DFT results

formula & space group & system & method & volume per atom [Å^3/atom] & expt. \\
\hline
Al$_{3}$As$_{2}$Sb & P3m1, no. 156 & biaxial ε$_{∥}$ = -3%, (11$\bar{2}$0) plane & PBE+D3 & 24 & - \\
ZrSnO$_{4}$ & Cmmm, no. 65 & - & PBEsol & 13 & - \\
BaPd2Sb2 & P4/mmm & - & PBEsol & 25 & - \\
SRO (SrRuO$_{3}$) & Imma, no. 74 & - & MACE-MPA-0 (machine-learned potential) & 13 & SrRuO3 (Pnma): volume = 12.08 Å³/atom (diffraction) \\
GaAlN2 & P3m1 & +0.5% biaxial strain in the (0001) plane & PBE & 11 & - \\
In4As3Sb & Cm & - & PET-OMAD-S+D3(BJ) (machine-learned potential) & 29 & - \\
GeSi$_{7}$ & P$\bar{4}$3m, no. 215 & biaxial ε$_{∥}$ = -0.75%, (001) plane & Tersoff (force field) & 20 & - \\
Hf$_{3}$Zr$_{2}$S$_{3}$Se$_{7}$ & P3m1, no. 156 & biaxial ε$_{∥}$ = -1.5%, (0001) plane & MACE-MPA-0+D3(BJ) (machine-learned potential) & 23 & - \\
Zr$_{3}$CN$_{2}$ & P$\bar{3}$m1, no. 164 & - & PBEsol & 12 & - \\
zincblende scandium nitride & F$\bar{4}$3m, no. 216 & - & PBEsol & 14 & ScN (Fm-3m): volume = 10.94 Å³/atom (diffraction) \\
Er$_{2}$Mn$_{12}$P$_{7}$ & P$\bar{6}$, no. 174 & - & PBE & 13 & - \\
wurtzite magnesium sulfide & P6$_{3}$mc, no. 186 & biaxial ε$_{∥}$ = -1.6%, (0001) plane & PET-OMat-S (machine-learned potential) & 23 & unstrained MgS (Fm-3m): volume = 17.61 Å³/atom (diffraction) \\
Bi$_{4}$AsTe$_{4}$I & C2/m, no. 12 & biaxial ε$_{∥}$ = +3%, (100) plane & PBE+D3 & 35 & - \\
manganese telluride (MnTe) & Cmcm, no. 63 & uniaxial [010] strain of -1.2% & PBEsol & 21 & unstrained MnTe (P63/mmc): volume = 25.08 Å³/atom (diffraction) \\
B20 CoSi & P213 & +3% biaxial strain in the (001) plane & PBE & 11 & - \\
InB$_{7}$N$_{8}$ & Imm2, no. 44 & - & PBE+D3(BJ) & 10 & - \\